Calculated properties

[LDA] rock-salt ScN: volume per atom = 11 Å³/atom; vs experiment: volume = 11.39 Å³/atom (diffraction)
[RPBE] HfPtSi (space group No. 216): bulk modulus K = 154 GPa
[optB88-vdW] ZrS (space group No. 187), on the lattice of TiS: computed band gap E_g = 0.0 eV; vs experiment: unstrained ZrS (NaCl type, Fm-3m): band gap = 0 eV (a metal, no gap)
[HSE06] wurtzite BP (space group P63mc): computed minimum direct band gap = 3.669 eV; vs experiment: BP (F-43m): smallest direct gap = 4.25 eV (film, photo- and electroreflectance)
[PBEsol] HgMgSe2 (space group R3m): computed band gap E_g = 0.2 eV
[AM05] InAl2N3 (space group No. 119): volume per atom = 12 Å³/atom
[PET-OMat-S (machine-learned potential)] CoAgAl2 (space group No. 225): bulk modulus K = 129 GPa
[r2SCAN] beta-LiAl (space group No. 227), +2% uniaxial strain along [110], other dimensions held: electronic DOS in a window of about ±0.2 eV centered on the Fermi energy = 0.134 states/eV per atom, energy difference ΔE with respect to the unstrained lattice = 2.100 meV atom⁻¹, stress along the uniaxial loading direction (positive for tension) = 2.103 GPa
[r2SCAN] 2H-Ge: volume per atom = 23 Å³/atom; vs experiment: Ge (Fd-3m): volume = 22.64 Å³/atom (298 K, diffraction)
[PBE] AlBAs2 (space group No. 115): computed minimum direct band gap = 0.716 eV
[PBEsol] ScInYN3 (space group No. 156): C33 = 344.2 GPa, C44 = 88.27 GPa, Poisson's ratio (Hill) = 0.261, speed of sound (longitudinal, polycrystalline) = 7.145 km/s, transverse wave speed c_T in a polycrystalline solid = 4.062 km/s, Debye temperature from elastic constants = 577.3 K
[PET-OMat-S (machine-learned potential)] hexagonal ZnS, -1% uniaxial strain along [0001]: lattice thermal conductivity at 300 K, averaged over x, y and z = 32.91 W/mK, lattice thermal conductivity perpendicular to the c axis at 300 K = 32.88 W/mK, κ_L along the c axis at 300 K = 32.97 W/mK, average lattice thermal conductivity of the isotopically pure crystal at 300 K = 36.45 W/mK; vs experiment: unstrained ZnS (phase not stated): thermal conductivity = 0.27 W/(cm K) (300 K, pulse method); unstrained ZnS (wurtzite, P63mc): thermal conductivity = 27 W/(m K) (in the basal plane)
[PBEsol] AgAlS2 (space group P3m1), +0.75% uniaxial strain along [0001]: computed minimum direct band gap = 1.790 eV; vs experiment: unstrained AgAlS2 (I-42d): band gap = 3.19 eV (single crystal, 300 K, thermoreflectance)
[PBEsol] NaO3Br (space group No. 160) (remark: doubtful: the cell is unstable against strain in DFT): C11 = 35.83 GPa, C12 = 26.18 GPa, C13 = 7.12 GPa, C33 = 33.37 GPa, C44 = -2.50 GPa
[r2SCAN] VNbCN (space group No. 156): basal-plane resistivity due to electron-phonon scattering at 300 K = 27.84 micro-ohm cm, phonon resistivity ρ_ph parallel to c at T = 300 K = 32.02 micro-ohm cm, dimensionless electron–phonon coupling λ_el-ph = 0.597, electronic MFP λ_e (T = 300 K) = 3.947 nm
[LDA] rock-salt CsBr (space group Fm-3m) (remark: doubtful): hole conductivity effective mass (directional harmonic mean) = 1.368 m_e
[LDA] GaBP2 (space group No. 156): Debye temperature from elastic constants = 624.8 K
[PET-OMat-S (machine-learned potential)] Pd (space group No. 225), +2.4% uniaxial strain along [001]: energy difference ΔE with respect to the unstrained lattice = 1.212 meV atom⁻¹, stress along the uniaxial loading direction (positive for tension) = 1.064 GPa
[LAK] rhombohedral KNbO3 (space group R3m), -2.25% biaxial strain in the (0001) plane, other dimensions held: energy difference ΔE with respect to the unstrained lattice = 15.46 meV atom⁻¹, half-trace of the in-plane stress tensor (compression negative) = -8.047 GPa
[PBEsol] Nb2HfCN2 (space group No. 139): volume per atom = 11 Å³/atom
[PBEsol] 211 MAX phase Ti2AlC: basal-plane resistivity due to electron-phonon scattering at 300 K = 8.429 micro-ohm cm, phonon resistivity ρ_ph parallel to c at T = 300 K = 33.55 micro-ohm cm, dimensionless electron–phonon coupling λ_el-ph = 0.153, electronic MFP λ_e (T = 300 K) = 15.84 nm; vs experiment: resistivity = 22.7 μΩ cm (ceramic), resistivity = 39 μΩ cm (300 K)
[PBEsol] Mg2Si (space group Fm-3m), -0.75% biaxial strain in the (001) plane (remark: without LO-TO splitting): highest-frequency Γ mode without LO–TO splitting = 287 cm^-1; vs experiment: unstrained Mg2Si (Fm-3m): highest zone-centre phonon = 266.9 cm⁻¹ (300 K, infrared-active TO mode)
[PBE] hcp Na: product of resistivity and electron mean free path in the ab plane = 14.08 10⁻¹⁶ Ω m², c-axis resistivity–mean free path product = 14.03 10⁻¹⁶ Ω m²
[WC] B1 NaI: hole conductivity effective mass (directional harmonic mean) = 0.739 m_e
[HSE06@PBE] LiHF2 (space group No. 140): computed band gap E_g = 10.3 eV
[PBEsol] CuAu-ordered InGaP2 (space group P-4m2): volume per atom = 23 Å³/atom
[PBEsol] Na2HgO2 (space group No. 139), at 5 GPa: lattice constant a = 3.273 angstrom, c = 13.17 angstrom, density = 6.558 g/cm^3, average nearest-neighbor distance = 2.099 angstrom, minimum first-shell distance around O = 1.979 angstrom, longest center-to-vertex distance in the O coordination polyhedron = 1.979 angstrom; vs experiment: Na2HgO2 (I4/mmm) at ambient pressure: a = 3.413, c = 13.3 Å (diffraction)
[r2SCAN] beta-PdCu, +2% uniaxial strain along [110], other dimensions held: Fermi-surface average of v_F = 4.221 10⁵ m/s, Drude ħω_p (rms average over x, y and z) = 5.883 eV, (ρλ)_avg over directions = 10.17 10⁻¹⁶ Ω m², energy difference ΔE with respect to the unstrained lattice = 4.271 meV atom⁻¹, stress along the uniaxial loading direction (positive for tension) = 5.094 GPa
[r2SCAN] Hf2TaC2N (space group No. 156): volume per atom = 12 Å³/atom
[SCAN] zinc-blende ZnO, +1.5% biaxial strain in the (001) plane, other dimensions held: energy difference ΔE with respect to the unstrained lattice = 5.352 meV atom⁻¹, half-trace of the in-plane stress tensor (compression negative) = 4.791 GPa
[HSEsol] rock-salt BaTe (space group Fm-3m), -1.5% uniaxial strain along [110]: computed minimum direct band gap = 2.525 eV
[GFN1-xTB (tight binding)] RuO2 (space group No. 136), at 1.5 GPa: volume per atom = 10 Å³/atom; vs experiment: RuO2 (P42/mnm) at ambient pressure: volume = 10.46 Å³/atom (diffraction)